{"formula": "ordered Mg0.5Cd0.5SiP2", "sg": "I-4, no. 82", "case": "C-on-P substitution", "xc": "DD-RSH-CAM", "remark": "further charges may be stable", "ε(−/0) − E_v [eV]": 0.40, "E_c − ε(−/0) [eV]": 1.81}
{"formula": "ilmenite-type SnTiO3", "case": "Sn vacancy defect", "xc": "r2SCAN+rVV10 with HSE06 band edges", "ε(−/0) − E_v [eV]": 0.01, "E_c − ε(−/0) [eV]": 1.88, "ε(2−/−) − E_v [eV]": 0.06, "E_c − ε(2−/−) [eV]": 1.83}
{"formula": "Ti0.75Ta2.25Ge", "sg": "I-4, no. 82", "case": "chemically disordered alloy", "xc": "r2SCAN meta-GGA", "formation energy [eV per atom]": -0.4}
{"formula": "α-quartz SiO2", "sg": "P3221", "case": "C on Si's site next to N on O's site", "xc": "r2SCAN meta-GGA", "remark": "C_Si–N_O(+2) has rearranged away from the named sites; the host may rearrange around C_Si–N_O(+1)", "ε(+/2+) − E_v [eV]": 0.12}
{"formula": "Sr2SiS4", "sg": "P2_1/m, no. 11", "case": "S vacancy defect, Wyckoff position 4f (0.01, 0.5, 0.74), growth conditions most favorable for the defect", "xc": "r2SCAN with HSE06 band edges", "remark": "further charges may be stable; By its imaginary polar vibration the perfect crystal would distort at 0 K, and these numbers are for the undistorted form", "formation energy at the VBM for charge state +2 [eV]": -2.11, "formation energy at the VBM for charge state +1 [eV]": -0.10, "formation energy at the VBM for charge state 0 [eV]": 1.51}
{"formula": "Mn5Si3-type pentatitanium trisilicide", "case": "(10-10) surface plane, terminated by Si over Ti", "xc": "r2SCAN meta-GGA", "work function φ [eV]": 4.6, "measured": "Ti5Si3 (P63/mcm): work function = 3.71 eV"}
{"formula": "Cu3Au-type Pt3Ti", "case": "(1 1 0) surface plane, terminated by TiPt over 2 Pt", "xc": "r2SCAN meta-GGA", "work function φ [eV]": 3.5, "measured": "Pt3Ti (Pm-3m): work function = 5.02 eV (single crystal, (111) face, ultraviolet photoelectron spectroscopy)"}
{"formula": "Ti5Se4", "sg": "I4/m, no. 87", "case": "(1 1 0) surface plane, terminated by Se over Ti", "xc": "r2SCAN meta-GGA", "direction-averaged surface stress (tensile positive) [N/m]": -0.5}
{"formula": "Nb2Te", "sg": "P4/nmm, no. 129", "case": "(0 0 1) surface plane, terminated by Te over Nb", "xc": "r2SCAN+rVV10", "surface relaxation Δz of the outer Te atoms (relative to the slab center, outward positive) [Å]": 0.01}
{"formula": "Zr4CO", "sg": "P2/m, no. 10", "case": "(1 0 0) surface plane, terminated by 2 Zr over CO", "xc": "r2SCAN meta-GGA", "surface energy σ [J m-2]": 1.9}
{"formula": "Bi3AsTe3", "sg": "P2_1/m, no. 11", "case": "(0 0 1) surface plane, terminated by Te over BiTe, from the bulk band edges", "xc": "r2SCAN+rVV10", "E_vac − E_CBM [eV]": 4.5}
{"formula": "ilmenite-type nickel titanium trioxide", "case": "(01-12) surface plane, terminated by O over O and NiTi", "xc": "r2SCAN+U", "surface relaxation Δz of the outer O atoms (relative to the slab center, outward positive) [Å]": -0.04}
{"formula": "lutetium orthotantalate", "sg": "I4_1/a, no. 88", "case": "native Ta interstitial", "xc": "r2SCAN with HSE06 band edges", "remark": "further charges may be stable; From another starting structure this defect rearranged the whole cell, so a lower form exists, its energies are upper limits, and its levels may be wrong", "ε(3+/5+) − E_v [eV]": 3.60, "E_c − ε(3+/5+) [eV]": 2.41, "ε(+/3+) − E_v [eV]": 3.90, "E_c − ε(+/3+) [eV]": 2.11, "ε(0/+) − E_v [eV]": 4.76, "E_c − ε(0/+) [eV]": 1.25}
{"formula": "antiperovskite BiMg3N", "case": "Li-on-Mg substitution", "xc": "DD-RSH-CAM", "ε(−/0) − E_v [eV]": 0.00, "E_c − ε(−/0) [eV]": 1.12}
{"formula": "IrZnF6", "sg": "R-3, no. 148", "case": "(0001) surface plane, terminated by a half-occupied layer of Zn over 3 F", "xc": "r2SCAN meta-GGA", "surface relaxation Δz of the outer Zn atoms (relative to the slab center, outward positive) [Å]": -1.99}
{"formula": "potassium amidosulfate", "sg": "Pbcm, no. 57", "case": "(0 1 1) surface plane, terminated by H over N, H (out of HO), O (out of HO), O, S, O and 2 K", "xc": "r2SCAN meta-GGA", "surface energy σ [J m-2]": 0.2}